Simulation summary

We ran PET-OMat-S (machine-learned potential) on Co₂AuSn₄ [R3̄m] and found that its B_0 is 93 GPa. We ran EAM (force field) on Al₂Cu [I4/mmm] and found that its B_0 is 178 GPa. Experiment gives Al2Cu (I4/mcm) a bulk modulus of 117 GPa (powder, equation of state fit). We ran PET-OMat-S (machine-learned potential) on Fe2TeSeS2 [Pm] and found that its B_0 is 119 GPa. We ran r²SCAN on MoCoIrGe [F4̄3m] and found that its B_0 is 268 GPa. We ran EAM (force field) on Co₂PtPdNi₄ [Pmm2] and found that its B_0 is 187 GPa. We ran PET-OMat-S (machine-learned potential) on Pb5CdSe6 [C2/m] and found that its B_0 is 48 GPa. When Hg₂ZnSe₂Te [I4̄m2] is calculated with Stillinger-Weber (force field), the B_0 is 51 GPa. When Co₄P₆N₁₂O [I4̄3m] is calculated with PET-OMat-S (machine-learned potential) (remark: not the ground state), the B_0 is 151 GPa. When YSc₂GaN₄ [Cm] is calculated with GGA-PBEsol, the B_0 is 180 GPa. We ran MACE-MPA-0 (machine-learned potential) on Sc₄CoPd₂Zn [R3̄m] and found that its B_0 is 89 GPa. When NiCo₂ [Fd3̄m] is calculated with BEEF-vdW, the B_0 is 172 GPa. When YGaPbSi [P4/mmm] is calculated with SevenNet-l3i5 (machine-learned potential), the B_0 is 59 GPa. We ran r²SCAN on TaNi₆Sb [P4/mmm] and found that its B_0 is 206 GPa. We ran r²SCAN on RhGa₂Al₆ [P6̄2m] and found that its B_0 is 89 GPa. We ran SevenNet-l3i5 (machine-learned potential) on Fe2Pt3Ni7 [C2/m] and found that its B_0 is 192 GPa. When Cs₂PtCl₄IBr [I4mm] is calculated with MACE-MPA-0 (machine-learned potential), the B_0 is 8 GPa. When Rb₂Ag₂HfSe₄ [C222] (in the Rb₂Ag₂HfS₄ lattice) is calculated with MACE-MPA-0 (machine-learned potential), the B_0 is 25 GPa. When CoNi₃Al₂ [P4mm] is calculated with MACE-MPA-0 (machine-learned potential), the B_0 is 157 GPa. When NaAlTe2 [I-42d] is calculated with r²SCAN, the B_0 is 24 GPa. When GaAl4N2As3 [I-4m2] is calculated with PET-MAD-S 1.6 (machine-learned potential), the B_0 is 101 GPa. When Ba2IrPdO6 [Fm-3m] is calculated with GGA-PBEsol (remark: doubtful: the cells may be in different spin or electronic states, so their differences needn't come from the stated change), the B_0 is 144 GPa. When ZrV₆Mn₂ [C2/m] is calculated with r²SCAN, the B_0 is 191 GPa. When Sr₂BiSbO₂S₃ [P1̄] (P1̄ ordering, 80% unlike pairs) is calculated with MACE-MPA-0 (machine-learned potential), the B_0 is 40 GPa. We ran PET-OMat-S (machine-learned potential) on Au₄Ag₃CdIn [P1̄] (P1̄ ordering, 100% unlike pairs) and found that its B_0 is 102 GPa.